Calculated properties

crystal; space group; method; atomic volume [Å³ per atom]; experiment
SrPbIn2I6; R3; r²SCAN+rVV10; 45.5; -
Ca3Au2Ge; Cmmm; r²SCAN; 23.5; -
MgNiGe2O6; C2/c; r²SCAN+U; 11.7; -
Pd4PtCu7; P-3m1; r²SCAN; 13.1; -
LaMg2Ru; Pnma; r²SCAN; 23.5; -
BaHg2Br6; C2/c; r²SCAN+rVV10; 34.0; -
Ca3PuTi4O12; Pm; r²SCAN+U; 11.4; -
Rb7Au5O2; Immm; r²SCAN; 31.4; volume 31.26 Å³/atom (diffraction)
Ba2OSe; Pmn21; r²SCAN+rVV10; 28.5; -
BaSr2InN; P4/mmm; r²SCAN+rVV10; 30.9; -
Ba2IrGa6; P-3m1; r²SCAN; 23.9; -
molybdenum pentafluoride; C2/c; r²SCAN+U+rVV10; 13.6; MoF5 (C2/m): volume 14.65 Å³/atom (diffraction)
LiPbScO4; Imma; r²SCAN; 13.1; -
Rh3Ga2S2; R-3m; r²SCAN; 15.9; -
TlMnPuSe3; Cmcm; r²SCAN+rVV10; 27.9; -
KTlTiF6; P312; r²SCAN; 19.1; -